First-principles data

formula	symmetry	method	remark	result	lab value
B-phase vanadium(IV) oxide	-	r2SCAN+U	-	shear elastic modulus 62.8 GPa; E 169 GPa; Poisson's ratio 0.34; calculated density 4.03 g/cc; bulk modulus under hydrostatic loading 175 GPa; AU 0.47	density 4.05 g/cm³ (VO2(B)); VO2 (C2/m): bulk modulus 129.1 GPa (nanostructure, X-ray diffraction in a diamond anvil cell)
Cs3Dy3PaS8	R-3m	HSE06	4f levels left out	calculated minimum direct band gap 1.71 eV	-
hexagonal Al3IrY3GeSi	P-6	r²SCAN	-	reflectance (λ = 450 nm) 51 %; reflectance (λ = 550 nm) 49 %; reflectance (λ = 633 nm) 49 %; reflectance (λ = 650 nm) 49 %	-
monoclinic ZrP5	P2_1/m	r²SCAN	-	average volume of zirconium atoms by Bader partitioning 14.8 Å³; average volume of phosphorus atoms by Bader partitioning 18.8 Å³	-
K2SeBr4	I4/mmm	r²SCAN	-	r²SCAN energy gap without spin-orbit interaction 1.98 eV	-
triclinic MnCu2O5	P-1	r2SCAN+U	-	elastic stiffness C44 35.0 GPa; elastic stiffness C55 40.2 GPa; elastic stiffness C66 47.1 GPa; elastic stiffness C14 -3.5 GPa; elastic stiffness C15 41.3 GPa; elastic stiffness C16 9.3 GPa	-
Ca2ScPt4Ge3	P-4m2	r²SCAN	-	Fermi-level DOS including spin-orbit effects 0.55 per eV per atom	-
Sr2Rh3PdGe4	P-4m2	r²SCAN	-	CIE 1976 lightness 78; color coordinate a* 3; colour coordinate b* 9; colour coordinate C* (CIELAB) 10	-